{"formula": "Sr2Au2SiGe", "sg": "Pmm2", "xc": "PET-OMat-S (machine-learned potential)", "remark": "without LO-TO splitting", "ω_max(Γ) [cm-1]": 289}
{"formula": "tetragonal Sr2MgWO6", "sg": "I4/m", "case": "+2% biaxial strain parallel to (001)", "xc": "DFT (LDA)", "strain energy [meV/atom]": 7.933, "average in-plane stress (σxx + σyy)/2 (tensile > 0) [GPa]": 5.130}
{"formula": "AlGaAs2", "sg": "Cm", "case": "Cm order with 50% unlike pairs", "xc": "PET-OMat-S (machine-learned potential)", "cell volume per atom [Å³ per atom]": 23.7}
{"formula": "B2PN", "case": "two-dimensional (2D) nanosheet, both in-plane lattice constants changed by -3%", "xc": "DFT (r2SCAN)", "strain energy [meV/atom]": 52.76, "mean normal membrane stress (tension positive) [N/m]": -8.624}
{"formula": "orthorhombic Y3Hf3CoHg2", "sg": "Amm2", "xc": "PET-OMat-S (machine-learned potential)", "formation energy per atom [eV/atom]": -0.22}
{"formula": "PtNiGeSi", "sg": "P21/m", "xc": "DFT (PBEsol)", "density of states within about 0.2 eV of the Fermi energy [states/eV per atom]": 0.366}
{"formula": "monoclinic NbWS4", "sg": "Cm", "case": "-4.5% strain along [010], no Poisson relaxation", "xc": "r²SCAN+D3(BJ)", "calculated band-gap energy [eV]": 0.00}
{"formula": "zinc blende CdTe", "experimental value": "band gap 1.56 eV (zincblende, 300 K)", "xc": "HSE06@PBE", "calculated smallest direct gap [eV]": 1.258}
{"formula": "hexagonal Ca4As2Se", "sg": "P-6m2", "xc": "DFT (r2SCAN)", "formation energy per atom [eV/atom]": -1.30}
{"formula": "monoclinic ordered Hf0.6Zr0.4N", "sg": "C2/m", "case": "uniaxially strained by -2% along [100]", "xc": "DFT (r2SCAN)", "cell volume per atom [Å³ per atom]": 11.6}
{"formula": "tetragonal K2SnCl6", "sg": "P4/mnc", "case": "-3% uniaxial strain along [001]", "xc": "DFT (r2SCAN)", "strain energy [meV/atom]": 1.249, "applied uniaxial stress (σ > 0 for tension) [GPa]": -0.402}
{"formula": "hexagonal TiS2", "sg": "P63mc", "experimental value": "TiS2 (C2/m): volume 39.12 Å³/atom (diffraction)", "xc": "DFT (LDA)", "cell volume per atom [Å³ per atom]": 17.8}
{"formula": "2H-WTe2", "case": "+0.75% biaxial strain parallel to (0001)", "xc": "rev-vdW-DF2", "average electron effective mass [m_0]": 0.44}
{"formula": "orthorhombic Na4Mg2SeS3", "sg": "Fmm2", "case": "uniaxially strained by +1.5% along [010]", "xc": "DFT (PBEsol)", "total (electronic + ionic) dielectric constant": 6.9}
{"formula": "TiTe2", "case": "two-dimensional (2D) nanosheet, both in-plane lattice constants changed by +1.2%", "xc": "DFT (PBEsol)", "density of states within about 0.2 eV of the Fermi energy [states/eV per atom]": 0.467}
{"formula": "trigonal SnCSi", "sg": "P3m1", "xc": "DFT (PBEsol)", "formation energy per atom [eV/atom]": 0.50}
{"formula": "CuPt-ordered InAs0.5Sb0.5", "xc": "PBEsol+D3(BJ)", "formation energy per atom [eV/atom]": -0.05}
{"formula": "In2GaAl2N5", "sg": "R3m", "xc": "PET-MAD-S 1.6 (machine-learned potential)", "lowest ω_opt(Γ) (< 0 if imaginary) [cm-1]": 61.90}
{"formula": "orthorhombic Li2GeO3", "sg": "Cmc21", "case": "+1% biaxial strain parallel to (010)", "xc": "DFT (PBE)", "remark": "without LO-TO splitting", "ω_max(Γ) [cm-1]": 759}
{"formula": "orthorhombic TiIrO4", "sg": "Cmmm", "case": "uniaxially strained by -2% along [001]", "xc": "TPSS", "calculated band-gap energy [eV]": 0.00}
{"formula": "Ga3B3N5As", "sg": "P3m1", "case": "-2.4% biaxial strain in the (0001) plane", "xc": "r²SCAN+D4", "remark": "doubtful", "density of states within about 0.4 eV of the Fermi energy [states/eV per atom]": 0.108}
{"formula": "hexagonal ZrMoN2", "sg": "P-6m2", "case": "+2% biaxial strain parallel to (0001)", "xc": "DFT (PBEsol)", "cell volume per atom [Å³ per atom]": 11.2}
{"formula": "orthorhombic Ca2GeO4", "sg": "Pbam", "xc": "SCAN", "calculated band-gap energy [eV]": 3.31}
{"formula": "Zn4Se2TeS", "sg": "Fmm2", "xc": "hybrid DFT (HSE06)", "calculated band-gap energy [eV]": 2.42}